Computed values

Mg2Y (I4/mmm) | PBEsol | volume per atom 25.3 Å³/atom [expt.: Mg2Y (P63/mmc): volume 25.47 Å³/atom (diffraction)]
AgLi4Cl5 (R-3m) | LDA | volume per atom 16.2 Å³/atom
Ti5C2N3 (P-6m2) | LAK | volume per atom 10.4 Å³/atom
PdMgSrSi2 (F222) | WC | volume per atom 19.4 Å³/atom